Relaxed structures from a DFT study of interstitial Fe in Y3Al5O12 (Ia-3d)

They can include metastable forms and reference structures, such as a clean host or a free molecule. Learned potentials proposed many of the starting structures, and made any amorphous part.

A periodic cell (Al20FeO48Y12, charge +6, net moment 4 μB), relaxed in DD-RSH-CAM:
81
Lattice="6.0052 6.0052 -6.0052 6.0052 6.0052 6.0052 6.0052 -6.0052 -6.0052" pbc="T T T"
O 11.561 0.752 -10.219
Al 10.888 -0.805 -9.692
O 13.189 2.24 -8.652
Fe 11.156 1.493 -8.377
O 9.278 1.582 -8.145
Al 12.656 3.728 -7.861
O 8.318 3.589 -7.267
O 7.855 -0.516 -6.718
O 6.59 -4.189 -6.431
O 11.61 1.641 -6.446
O 12.663 4.271 -6.258
Al 9.186 -1.578 -6.033
Al 12.003 6.055 -5.954
Y 14.927 4.516 -5.943
Al 9.092 4.586 -5.923
Y 8.826 1.515 -5.804
O 6.607 1.816 -5.708
O 10.208 -0.254 -5.517
O 7.814 5.672 -5.387
O 13.811 6.434 -5.399
O 5.405 4.371 -5.242
O 9.637 3.292 -4.886
O 8.455 -2.636 -4.833
O 14.366 2.61 -4.796
Y 6.117 -2.872 -4.683
Al 6.086 2.917 -4.467
Y 12.063 3.051 -4.494
O 6.348 -0.483 -4.324
O 12.344 0.534 -4.152
O 11.687 5.418 -4.2
O 15.26 4.767 -3.672
O 8.668 1.166 -3.575
O 9.448 7.211 -3.587
O 4.814 2.445 -3.379
O 7.294 3.536 -3.371
O 13.122 8.476 -3.361
Al 7.436 0.069 -3.069
Y 13.563 6.087 -3.104
Al 9.045 8.926 -3.073
Y 10.537 0.043 -2.953
Y 4.465 0.067 -3.036
Al 14.959 2.97 -3.003
Y 7.668 5.95 -3.047
Al 10.58 6.002 -2.989
Al 9.06 2.996 -2.941
O 5.078 -2.439 -2.661
O 10.807 2.395 -2.674
O 13.229 3.626 -2.643
O 8.181 -1.405 -2.413
O 2.628 1.208 -2.403
O 9.437 4.782 -2.426
O 5.599 5.498 -2.09
O 6.34 0.567 -1.812
O 11.693 6.639 -1.786
Al 12.008 3.024 -1.565
Y 6.063 2.888 -1.494
Y 11.864 8.982 -1.547
O 3.679 3.336 -1.259
O 8.46 2.631 -1.209
O 9.574 8.697 -1.212
O 4.251 -0.349 -0.595
O 10.22 0.302 -0.627
O 7.74 6.345 -0.592
O 11.463 4.278 -0.441
Al 12.067 0.091 -0.063
Y 3.042 1.503 -0.058
Al 9.05 1.503 -0.003
Y 9.002 4.5 -0.033
Al 11.823 6.071 -0.027
Al 8.936 7.522 -0.022
Al 6.085 5.904 0.145
O 6.544 4.186 0.322
O 5.39 1.793 0.37
O 10.152 6.402 0.557
O 9.584 2.664 1.227
Al 5.923 3.02 1.485
O 8.65 4.817 2.396
O 4.714 3.687 2.617
Al 8.821 3.085 2.841
Al 7.508 5.993 3.045
O 6.404 5.323 4.276

A periodic cell (Al20FeO48Y12, charge +4, net moment 2 μB), relaxed in DD-RSH-CAM with forces of up to 0.14 eV/Å left:
81
Lattice="6.0052 6.0052 -6.0052 6.0052 6.0052 6.0052 6.0052 -6.0052 -6.0052" pbc="T T T"
O 11.498 0.739 -10.158
Al 10.858 -0.852 -9.723
O 13.001 2.176 -8.611
O 10.826 3.288 -8.633
O 9.406 1.257 -8.364
Fe 11.121 1.324 -8.418
O 11.556 -0.437 -8.081
Al 12.137 3.184 -7.459
O 8.399 3.378 -7.22
O 7.803 -0.354 -6.583
O 11.398 1.763 -6.596
O 6.596 -4.175 -6.375
O 12.636 4.276 -6.299
Y 14.903 4.503 -6.063
Al 9.042 -1.486 -6.037
Al 9.016 4.518 -6.018
Y 8.933 1.509 -5.925
O 6.612 1.816 -5.666
O 10.259 -0.33 -5.464
O 7.789 5.683 -5.416
O 13.808 6.41 -5.423
O 5.427 4.372 -5.257
O 8.451 -2.63 -4.781
O 14.363 2.602 -4.833
O 9.612 3.368 -4.802
Y 6.083 -2.882 -4.595
Al 6.114 2.92 -4.458
Y 12.011 3.032 -4.453
O 6.325 -0.602 -4.204
O 12.362 0.601 -4.21
O 11.686 5.421 -4.204
O 15.239 4.707 -3.702
O 8.624 1.199 -3.598
O 9.421 7.244 -3.575
O 4.826 2.484 -3.353
O 13.229 8.435 -3.366
O 7.245 3.623 -3.321
Y 4.48 0.154 -3.069
Al 7.49 -0.012 -3.017
Y 10.493 0.007 -3.004
Al 9.056 2.995 -2.984
Al 14.93 2.98 -3.005
Y 7.69 5.958 -3.043
Al 10.582 6.031 -2.995
Y 13.556 5.992 -3.019
O 13.187 3.599 -2.651
O 10.804 2.38 -2.646
O 8.575 -1.274 -2.437
O 2.616 1.238 -2.415
O 9.448 4.803 -2.42
O 6.357 0.594 -1.808
O 11.702 6.647 -1.801
Y 6.101 2.86 -1.466
Al 11.99 3.019 -1.519
Y 12.055 8.995 -1.533
O 8.459 2.63 -1.219
O 3.602 3.379 -1.239
O 9.6 8.67 -1.233
O 4.231 -0.372 -0.619
O 10.245 0.326 -0.571
O 7.771 6.339 -0.612
O 11.418 4.242 -0.4
Al 12.072 0.09 -0.129
Al 6 0.042 0.042
Y 3.046 1.525 -0.025
Al 9.046 1.509 0.017
Y 9.054 4.507 -0.03
Al 12.005 6.014 -0.046
Al 8.992 7.503 -0.034
Al 6.059 5.961 0.102
O 6.583 4.205 0.301
O 5.409 1.79 0.385
O 10.229 6.403 0.564
O 9.583 2.686 1.213
Al 6.027 3.013 1.481
O 8.688 4.839 2.431
O 4.853 3.641 2.628
Al 3.161 3.029 2.948
Al 8.928 3.087 2.96
Al 7.508 6.018 3.005
O 6.373 5.393 4.216

A periodic cell (Al20FeO48Y12, charge +4, net moment 4 μB), relaxed in DD-RSH-CAM with forces of up to 0.12 eV/Å left:
81
Lattice="6.0052 6.0052 -6.0052 6.0052 6.0052 6.0052 6.0052 -6.0052 -6.0052" pbc="T T T"
O 11.576 0.584 -10.159
O 13.254 2.381 -8.669
O 10.843 3.334 -8.65
Fe 10.886 1.151 -8.398
O 9.107 1.451 -8.191
Al 12.174 3.127 -7.515
O 8.318 3.633 -7.263
O 7.79 -0.403 -6.577
O 11.497 1.708 -6.605
O 6.596 -4.187 -6.374
O 12.617 4.262 -6.338
Al 6.066 -5.929 -6.064
Al 9.042 -1.508 -6.05
Y 14.882 4.517 -6.058
Y 8.929 1.409 -5.85
Al 9.085 4.608 -5.898
O 6.668 1.784 -5.712
O 10.255 -0.338 -5.482
O 7.826 5.707 -5.37
O 13.791 6.417 -5.439
O 5.473 4.298 -5.349
O 9.632 3.324 -4.869
O 8.445 -2.621 -4.81
O 14.366 2.618 -4.823
Y 6.115 -2.89 -4.574
Al 6.188 2.883 -4.505
Y 12.027 3.021 -4.48
O 6.349 -0.587 -4.205
O 12.363 0.601 -4.188
O 11.674 5.421 -4.226
O 15.257 4.767 -3.703
Al 4.94 4.92 -3.718
O 8.638 1.197 -3.587
O 9.437 7.242 -3.588
O 4.85 2.661 -3.393
O 7.303 3.591 -3.375
O 13.152 8.503 -3.37
Al 7.494 -0.001 -2.993
Y 10.498 -0.003 -2.953
Y 4.498 0.075 -3.033
Al 9.057 2.996 -2.971
Al 14.927 3.001 -3.01
Y 7.667 6.016 -3.006
Al 10.572 6.022 -3.015
Y 13.542 6.019 -3.009
O 10.804 2.395 -2.656
O 13.188 3.598 -2.655
O 8.596 -1.223 -2.401
O 2.663 1.231 -2.445
O 9.436 4.8 -2.444
O 5.574 5.341 -2.063
O 6.345 0.633 -1.822
O 11.677 6.619 -1.797
Y 6.084 2.952 -1.471
Al 11.993 3.013 -1.517
Y 11.891 8.945 -1.546
O 3.589 3.369 -1.257
O 8.464 2.642 -1.215
O 9.623 8.67 -1.2
O 4.247 -0.337 -0.61
O 10.25 0.321 -0.581
O 7.804 6.341 -0.607
O 11.401 4.227 -0.386
Al 6.006 0.064 0.024
Al 9.038 1.495 -0.004
Y 3.053 1.553 -0.023
Y 9.066 4.506 -0.039
Al 12.011 5.981 -0.042
Al 9.011 7.507 -0.005
Al 6.087 5.973 0.12
O 6.591 4.23 0.334
O 5.397 1.826 0.362
O 10.251 6.41 0.594
O 9.581 2.637 1.218
Al 5.957 3.052 1.484
O 8.681 4.829 2.408
O 4.767 3.66 2.631
Al 8.886 3.072 2.862
Al 3.029 3.018 2.969
Al 7.521 6.022 3.009
O 6.429 5.369 4.251

A periodic cell (Al20FeO48Y12, charge +6, net moment 4 μB), relaxed in HSE06 with forces of up to 0.14 eV/Å left:
81
Lattice="6.0052 6.0052 -6.0052 6.0052 6.0052 6.0052 6.0052 -6.0052 -6.0052" pbc="T T T"
O 10.858 1.301 -10.252
O 13.21 2.322 -8.691
Fe 10.823 1.178 -8.309
O 9.062 1.495 -8.085
Al 12.158 3.139 -7.526
O 8.2 3.696 -7.226
O 7.781 -0.412 -6.58
O 11.494 1.735 -6.565
O 6.597 -4.219 -6.355
O 12.616 4.268 -6.345
Al 9.067 -1.499 -6.088
Y 14.848 4.472 -6.074
Al 9.039 4.62 -5.892
Y 8.917 1.422 -5.813
O 6.674 1.808 -5.707
O 10.286 -0.329 -5.517
O 13.802 6.399 -5.475
O 5.525 4.449 -5.262
O 7.784 5.75 -5.305
O 8.489 -2.612 -4.822
O 14.333 2.584 -4.815
O 9.623 3.346 -4.848
Y 6.249 -2.806 -4.561
Al 6.296 2.95 -4.512
Y 11.999 3.048 -4.479
O 6.373 -0.569 -4.214
O 12.377 0.602 -4.163
O 11.695 5.407 -4.222
O 15.127 4.737 -3.735
O 8.655 1.189 -3.563
Al 4.778 4.615 -3.629
O 9.461 7.246 -3.601
O 4.893 2.783 -3.427
O 13.204 8.487 -3.414
O 7.377 3.589 -3.312
Y 4.527 -0.047 -3.001
Al 7.504 -0.003 -2.986
Y 10.493 -0.039 -3.01
Al 9.098 2.991 -2.955
Al 14.82 2.95 -3.001
Y 7.728 5.984 -2.98
Al 10.596 6.028 -3.016
Y 13.534 6.04 -3.007
O 10.794 2.347 -2.652
O 4.779 -2.517 -2.606
O 13.147 3.575 -2.618
O 2.708 1.182 -2.453
O 8.575 -1.264 -2.408
O 9.479 4.804 -2.398
O 5.597 5.475 -2.356
O 6.346 0.644 -1.822
O 11.685 6.631 -1.786
Y 11.909 8.896 -1.57
Y 6.127 2.887 -1.465
Al 11.95 2.985 -1.493
O 3.63 3.382 -1.31
O 9.642 8.663 -1.2
O 8.514 2.653 -1.136
O 10.3 0.233 -0.696
O 4.234 -0.343 -0.601
O 7.811 6.336 -0.619
O 11.358 4.209 -0.353
Al 9.071 1.369 -0.112
Y 9.071 4.556 -0.064
Al 6.002 0.049 0.031
Y 3.081 1.553 -0.023
Al 12.01 5.992 -0.033
Al 9.027 7.505 0.003
Al 6.113 6.012 0.164
O 6.594 4.247 0.276
O 5.401 1.817 0.367
O 10.259 6.411 0.621
O 9.822 2.236 1.329
Al 5.982 3.064 1.463
O 8.695 4.756 2.286
O 4.798 3.676 2.624
Al 7.576 5.989 2.949
Al 3.06 3.004 2.969
Al 8.862 3.125 3.061
O 6.552 5.261 4.226
Al 6.114 6.03 5.83

A periodic cell (Al20FeO48Y12, charge +5, net moment 5 μB), relaxed in HSE06 with forces of up to 0.18 eV/Å left:
81
Lattice="6.0052 6.0052 -6.0052 6.0052 6.0052 6.0052 6.0052 -6.0052 -6.0052" pbc="T T T"
O 11.503 0.534 -10.068
O 13.26 2.364 -8.683
O 10.837 3.379 -8.623
Fe 10.8 1.235 -8.374
O 9.05 1.494 -8.142
Al 12.204 3.123 -7.508
O 8.268 3.626 -7.276
O 7.792 -0.404 -6.59
O 11.486 1.713 -6.593
O 6.586 -4.22 -6.331
O 12.626 4.272 -6.336
Al 9.053 -1.503 -6.063
Y 14.866 4.513 -6.072
Al 9.071 4.592 -5.923
Y 8.924 1.417 -5.832
O 6.68 1.768 -5.707
O 10.275 -0.328 -5.495
O 5.501 4.307 -5.405
O 13.783 6.427 -5.449
O 7.821 5.704 -5.345
O 9.646 3.33 -4.86
O 8.449 -2.616 -4.819
O 14.351 2.609 -4.815
Y 6.144 -2.856 -4.562
Al 6.254 2.907 -4.525
Y 12.011 3.044 -4.47
O 6.358 -0.608 -4.2
O 12.364 0.64 -4.166
O 11.679 5.407 -4.225
Al 4.853 4.751 -3.736
O 15.176 4.779 -3.735
O 8.642 1.199 -3.588
O 9.454 7.244 -3.607
O 4.868 2.832 -3.424
O 7.34 3.615 -3.363
O 13.132 8.479 -3.406
Y 4.499 -0.034 -3.004
Al 7.499 0.001 -2.994
Y 10.501 0 -2.95
Al 9.071 3 -2.962
Al 14.89 2.999 -3.005
Y 7.707 6.021 -2.992
Al 10.582 6.023 -3.012
Y 13.523 6.031 -3.011
O 10.795 2.366 -2.641
O 13.171 3.586 -2.626
O 8.597 -1.222 -2.386
O 2.704 1.226 -2.435
O 9.454 4.805 -2.41
O 5.554 5.404 -2.188
O 6.332 0.653 -1.838
O 11.672 6.631 -1.786
Y 11.892 8.932 -1.551
Y 6.119 2.901 -1.48
Al 11.976 2.988 -1.494
O 3.633 3.387 -1.28
O 8.47 2.637 -1.199
O 9.625 8.664 -1.204
O 4.246 -0.352 -0.633
O 10.283 0.307 -0.561
O 7.803 6.343 -0.613
O 11.39 4.22 -0.373
Al 6.004 0.058 0.026
Al 9.058 1.487 0.012
Y 3.063 1.551 -0.024
Y 9.074 4.504 -0.035
Al 12.015 5.983 -0.036
Al 9.026 7.504 0.008
Al 6.108 6.018 0.165
O 6.574 4.245 0.285
O 5.376 1.818 0.353
O 10.262 6.409 0.631
O 9.639 2.601 1.258
Al 5.934 3.068 1.461
O 8.655 4.822 2.347
O 4.765 3.691 2.627
Al 8.836 3.089 2.859
Al 3.036 3.021 2.965
Al 7.542 6.04 2.992
O 6.481 5.325 4.23
Al 6.109 6.012 5.896

A periodic cell (Al20FeO48Y12, charge +5, net moment 3 μB), relaxed in HSE06 with forces of up to 0.19 eV/Å left:
81
Lattice="6.0052 6.0052 -6.0052 6.0052 6.0052 6.0052 6.0052 -6.0052 -6.0052" pbc="T T T"
O 11.483 0.613 -9.996
O 13.269 2.362 -8.668
O 10.839 3.253 -8.638
Fe 10.937 1.159 -8.358
O 9.148 1.422 -8.193
O 11.471 -0.527 -7.949
Al 12.207 3.126 -7.512
O 8.3 3.589 -7.285
O 7.788 -0.392 -6.583
O 11.45 1.708 -6.616
O 6.587 -4.219 -6.362
O 12.63 4.263 -6.338
Y 14.901 4.525 -6.057
Al 9.04 -1.504 -6.042
Y 8.926 1.424 -5.859
Al 9.059 4.594 -5.935
O 6.665 1.793 -5.69
O 13.791 6.423 -5.456
O 10.244 -0.332 -5.42
O 5.486 4.366 -5.37
O 7.801 5.709 -5.37
O 9.621 3.339 -4.86
O 8.429 -2.629 -4.812
O 14.358 2.624 -4.816
Y 6.112 -2.901 -4.575
Al 6.232 2.948 -4.518
Y 12.029 3.037 -4.468
O 6.339 -0.627 -4.194
O 12.372 0.624 -4.212
O 11.682 5.397 -4.228
Al 4.898 4.841 -3.662
O 15.211 4.79 -3.714
O 8.608 1.226 -3.599
O 9.448 7.235 -3.61
O 4.871 2.851 -3.391
O 13.159 8.451 -3.385
O 7.289 3.699 -3.341
Y 4.491 0.021 -3.027
Al 7.493 -0.003 -3.003
Y 10.491 -0.001 -2.993
Al 9.063 3.015 -2.975
Al 14.908 3.019 -3.004
Y 7.7 6.043 -2.994
Al 10.585 6.018 -3.014
Y 13.538 6.029 -3.012
O 10.798 2.374 -2.663
O 13.178 3.601 -2.635
O 2.69 1.234 -2.455
O 8.603 -1.219 -2.398
O 9.452 4.804 -2.415
O 6.329 0.644 -1.839
O 11.673 6.631 -1.784
Y 11.898 8.926 -1.556
Y 6.124 2.876 -1.458
Al 11.977 2.998 -1.51
O 3.616 3.381 -1.256
O 8.455 2.637 -1.227
O 9.631 8.669 -1.203
O 4.245 -0.365 -0.647
O 10.283 0.321 -0.6
O 7.791 6.345 -0.625
O 11.393 4.222 -0.381
Al 6.004 0.044 0.026
Y 3.06 1.55 -0.027
Al 9.058 1.492 -0.014
Y 9.07 4.501 -0.039
Al 12.01 5.982 -0.031
Al 9.01 7.509 0
Al 6.07 5.959 0.113
O 6.591 4.213 0.307
O 5.38 1.797 0.366
O 10.252 6.418 0.627
O 9.613 2.635 1.208
Al 5.957 3.035 1.476
O 8.689 4.808 2.374
O 4.775 3.664 2.623
Al 8.882 3.05 2.853
Al 3.04 3.023 2.965
Al 7.542 6.028 2.963
O 6.472 5.316 4.198
Al 6.098 6.024 5.841

A periodic cell (Al20FeO48Y12, charge +4, net moment 4 μB), relaxed in HSE06 with forces of up to 0.13 eV/Å left:
81
Lattice="6.0052 6.0052 -6.0052 6.0052 6.0052 6.0052 6.0052 -6.0052 -6.0052" pbc="T T T"
O 11.581 0.589 -10.157
O 13.248 2.376 -8.666
O 10.822 3.371 -8.637
Fe 10.88 1.149 -8.399
O 9.116 1.452 -8.177
Al 12.167 3.133 -7.512
O 8.289 3.608 -7.273
O 7.792 -0.401 -6.597
O 11.474 1.717 -6.589
O 6.609 -4.193 -6.374
O 12.631 4.268 -6.337
Al 9.041 -1.508 -6.051
Y 14.895 4.516 -6.056
Y 8.935 1.421 -5.856
Al 9.069 4.598 -5.932
O 6.676 1.774 -5.711
O 10.253 -0.338 -5.458
O 5.458 4.293 -5.363
O 7.821 5.701 -5.357
O 13.795 6.419 -5.428
O 9.639 3.333 -4.867
O 8.431 -2.62 -4.809
O 14.358 2.619 -4.818
Y 6.099 -2.899 -4.568
Al 6.187 2.875 -4.506
Y 12.022 3.024 -4.487
O 6.351 -0.602 -4.207
O 12.362 0.613 -4.191
O 11.674 5.408 -4.231
O 15.26 4.774 -3.701
Al 4.949 4.911 -3.701
O 8.635 1.205 -3.597
O 9.437 7.245 -3.6
O 4.843 2.644 -3.392
O 7.292 3.614 -3.373
O 13.16 8.478 -3.376
Al 7.495 -0.001 -2.995
Y 10.499 0.001 -2.964
Y 4.499 0.078 -3.035
Al 9.053 3.003 -2.974
Al 14.926 3.002 -3.004
Y 7.66 6.025 -3.002
Al 10.57 6.021 -3.018
Y 13.541 6.023 -3.018
O 10.8 2.38 -2.657
O 13.187 3.615 -2.654
O 8.603 -1.22 -2.39
O 2.657 1.234 -2.427
O 9.434 4.801 -2.427
O 5.571 5.343 -2.028
O 6.348 0.646 -1.821
O 11.675 6.628 -1.799
Y 6.084 2.949 -1.466
Al 11.992 3.01 -1.519
Y 11.903 8.945 -1.543
O 3.612 3.367 -1.257
O 8.453 2.642 -1.215
O 9.629 8.67 -1.204
O 4.246 -0.344 -0.641
O 10.263 0.32 -0.595
O 7.8 6.347 -0.623
O 11.392 4.225 -0.386
Al 0.068 0.065 -0.049
Al 6.007 0.059 0.017
Y 3.047 1.544 -0.019
Al 9.047 1.497 -0.003
Y 9.063 4.506 -0.034
Al 12.015 5.981 -0.043
Al 9.012 7.509 -0.005
Al 6.079 5.974 0.106
O 6.606 4.228 0.334
O 5.383 1.818 0.364
O 10.254 6.413 0.605
O 9.611 2.635 1.224
Al 5.959 3.048 1.484
O 8.679 4.836 2.375
O 4.771 3.675 2.631
Al 8.892 3.088 2.872
Al 3.028 3.022 2.969
Al 7.525 6.025 3
O 6.46 5.331 4.26

A periodic cell (Al20FeO48Y12, charge -2, net moment 2 μB), relaxed in HSE06:
81
Lattice="6.0052 6.0052 -6.0052 6.0052 6.0052 6.0052 6.0052 -6.0052 -6.0052" pbc="T T T"
O 11.695 0.352 -10.198
Al 10.504 -0.135 -8.929
O 13.242 2.388 -8.652
O 9.388 1.141 -8.291
Al 11.988 2.965 -7.543
O 8.387 3.394 -7.158
O 7.837 -0.35 -6.617
O 6.733 -4.221 -6.392
O 11.435 1.767 -6.37
O 12.595 4.182 -6.397
Al 9.062 -1.481 -6.029
Y 9.031 1.508 -6.005
Al 9.037 4.52 -5.975
Y 14.995 4.51 -6.006
O 6.646 1.823 -5.645
O 13.793 6.319 -5.469
O 10.243 -0.346 -5.4
O 7.826 5.643 -5.394
O 8.514 -2.616 -4.809
O 14.406 2.626 -4.795
O 9.652 3.368 -4.791
Y 6.182 -2.72 -4.562
Al 6.025 3.014 -4.491
Y 12.027 3.002 -4.505
O 6.455 -0.465 -4.255
Fe 4.412 -4.238 -4.25
O 12.381 0.639 -4.196
O 11.673 5.399 -4.21
O 8.684 1.227 -3.617
O 15.345 4.74 -3.577
O 9.4 7.221 -3.6
O 4.823 2.429 -3.357
O 7.251 3.609 -3.377
O 13.1 8.381 -3.177
Y 4.509 -0.046 -3.095
Y 10.514 -0.025 -3.008
Al 7.532 0.06 -2.986
Al 3.014 2.988 -2.99
Al 9.042 3.005 -2.992
Y 7.54 5.998 -2.973
Al 10.536 6.005 -3.005
Y 13.535 6.032 -3.01
O 4.737 -2.4 -2.615
O 10.822 2.387 -2.641
O 13.227 3.577 -2.642
O 8.6 -1.223 -2.441
O 2.671 1.249 -2.387
O 9.41 4.79 -2.429
O 6.371 0.607 -1.796
O 11.642 6.644 -1.793
O 5.677 5.35 -1.744
Y 6.077 2.98 -1.471
Al 12.013 2.977 -1.48
Y 11.919 9.014 -1.453
O 8.429 2.604 -1.262
O 3.649 3.382 -1.215
O 9.588 8.655 -1.224
O 10.2 0.221 -0.765
O 4.236 -0.362 -0.575
O 7.815 6.357 -0.593
O 11.507 4.331 -0.484
Al 6.02 -0.013 -0.021
Al 12.014 0.014 -0.017
Y 3.031 1.503 -0.018
Al 9.079 1.485 -0.026
Al 6.044 5.983 0.027
Al 12.038 6.067 -0.033
Al 8.995 7.514 -0.01
Y 9.152 4.475 0.066
O 5.447 1.785 0.398
O 6.585 4.218 0.412
O 11.395 10.203 0.377
O 10.263 6.468 0.578
O 8.885 2.729 1.315
Al 6.039 2.997 1.545
O 8.565 4.874 2.5
O 4.787 3.627 2.646
Al 3.007 3.008 2.993
Al 8.83 3.146 3.093
Al 7.49 6.097 3.058
O 6.384 5.416 4.233

A periodic cell (Al20FeO48Y12, net moment 2 μB), relaxed in HSE06 with forces of up to 0.29 eV/Å left:
81
Lattice="6.0052 6.0052 -6.0052 6.0052 6.0052 6.0052 6.0052 -6.0052 -6.0052" pbc="T T T"
O 11.659 0.508 -10.216
Al 10.51 -0.013 -9.001
Al 15.04 3.033 -8.976
O 13.219 2.51 -8.65
O 9.377 1.21 -8.41
Al 11.999 3.022 -7.506
O 8.389 3.357 -7.213
O 7.802 -0.365 -6.609
O 6.527 -4.206 -6.359
O 11.407 1.796 -6.374
O 12.632 4.21 -6.359
Al 9.021 -1.503 -6.015
Al 11.986 0 -5.977
Y 9.009 1.502 -6.006
Al 9.023 4.502 -6.024
Y 15.013 4.505 -6.003
Al 12.037 5.985 -6.005
O 6.617 1.793 -5.646
O 7.802 5.647 -5.513
O 10.213 -0.358 -5.382
O 13.803 6.368 -5.396
O 8.486 -2.648 -4.801
O 14.404 2.643 -4.795
O 9.613 3.372 -4.798
Y 5.822 -2.802 -4.502
Al 6.009 2.998 -4.512
Y 12.012 3.003 -4.504
Fe 7.511 7.489 -4.489
O 6.373 -0.558 -4.222
O 12.37 0.611 -4.217
O 11.645 5.407 -4.211
O 8.65 1.214 -3.614
O 15.37 4.801 -3.627
O 9.363 7.212 -3.508
O 4.799 2.401 -3.376
O 7.229 3.57 -3.369
O 13.223 8.399 -3.365
Y 4.505 0.018 -3.019
Al 7.517 0.009 -3.004
Y 10.51 0.004 -3.006
Al 9.035 2.974 -3.003
Al 15.016 3.027 -3.033
Al 10.512 5.997 -2.989
Y 13.514 6.008 -3.005
Al 14.989 9.008 -2.982
Y 7.509 5.807 -2.804
O 4.741 -2.369 -2.586
O 10.808 2.38 -2.645
O 13.219 3.607 -2.637
O 8.661 -1.188 -2.395
O 2.637 1.22 -2.445
O 9.431 4.739 -2.374
O 6.381 0.603 -1.792
O 11.657 6.629 -1.798
O 5.585 5.377 -1.738
Y 6.023 2.985 -1.502
Al 11.999 3.014 -1.5
Y 12.013 9.006 -1.502
O 3.629 3.422 -1.268
O 8.409 2.631 -1.209
O 9.617 8.658 -1.192
O 4.271 -0.418 -0.633
O 10.207 0.353 -0.606
O 7.786 6.372 -0.567
O 11.386 4.271 -0.417
Y 3.191 1.499 -0.201
Al 9.006 1.494 0.001
Y 8.992 4.505 0.017
Al 12.01 6.035 -0.024
Al 9.006 7.515 0.005
O 5.44 1.784 0.364
O 6.606 4.212 0.372
O 11.404 10.2 0.351
O 10.216 6.379 0.602
O 9.577 2.639 1.219
Al 6.01 3.003 1.509
O 8.635 4.796 2.399
O 4.809 3.609 2.65
Al 7.498 6.006 2.994
O 6.354 5.397 4.191
Al 5.981 5.974 5.974

A periodic cell (Al20FeO48Y12, charge -1, net moment 1 μB), relaxed in HSE06 with forces of up to 0.14 eV/Å left:
81
Lattice="6.0052 6.0052 -6.0052 6.0052 6.0052 6.0052 6.0052 -6.0052 -6.0052" pbc="T T T"
O 11.717 0.242 -10.213
Al 10.474 -0.087 -8.897
O 13.243 2.391 -8.645
O 9.322 1.157 -8.263
Al 11.997 2.967 -7.521
O 8.392 3.392 -7.176
O 7.802 -0.374 -6.591
O 11.427 1.773 -6.36
O 12.603 4.188 -6.383
O 6.651 -4.213 -6.317
Al 6.059 5.942 -6.055
Al 9.057 -1.476 -6.025
Y 9.007 1.507 -5.983
Al 9.053 4.509 -5.99
Y 14.999 4.497 -5.998
Al 12.004 5.991 -6.017
O 6.648 1.824 -5.655
O 10.234 -0.341 -5.395
O 7.841 5.633 -5.421
O 13.768 6.323 -5.441
O 8.512 -2.607 -4.795
O 14.405 2.633 -4.789
O 9.649 3.368 -4.788
Fe 4.581 -4.366 -4.488
Y 6.255 -2.608 -4.49
Al 6.016 3.018 -4.504
Y 12.021 3.003 -4.494
O 6.448 -0.416 -4.229
O 12.375 0.63 -4.198
O 11.654 5.396 -4.211
O 8.688 1.242 -3.59
O 15.343 4.763 -3.57
O 9.39 7.225 -3.598
O 4.809 2.435 -3.369
O 7.239 3.612 -3.379
O 13.153 8.388 -3.269
Y 4.504 -0.025 -3.071
Y 10.508 -0.017 -3.014
Al 7.54 0.083 -2.961
Al 3.01 2.993 -2.992
Al 9.04 3.021 -2.99
Y 7.539 5.993 -2.961
Al 10.522 6.008 -3.008
Y 13.51 6.008 -2.999
Al 9.028 9.008 -2.992
O 4.77 -2.387 -2.606
O 10.818 2.4 -2.618
O 13.226 3.585 -2.623
O 8.601 -1.217 -2.434
O 2.644 1.241 -2.381
O 9.399 4.799 -2.417
O 6.384 0.629 -1.772
O 11.645 6.633 -1.798
O 5.658 5.376 -1.733
Y 6.037 3.001 -1.483
Al 12.018 2.986 -1.468
Y 11.967 8.992 -1.487
O 8.414 2.641 -1.246
O 3.634 3.384 -1.214
O 9.591 8.657 -1.218
O 10.18 0.275 -0.733
O 4.238 -0.361 -0.591
O 7.806 6.371 -0.586
O 11.455 4.289 -0.43
Al 8.95 1.451 -0.086
Y 3.029 1.502 -0.006
Al 6.031 5.998 0.028
Al 12.019 6.076 -0.031
Al 8.997 7.522 -0.007
Y 9.102 4.526 0.074
O 11.397 10.184 0.326
O 5.417 1.793 0.391
O 6.602 4.216 0.406
O 10.256 6.464 0.576
O 9.133 2.675 1.282
Al 6.016 3.004 1.528
O 8.579 4.834 2.466
O 4.793 3.63 2.653
Al 7.499 6.064 3.03
Al 8.914 3.091 3.089
O 6.381 5.409 4.213
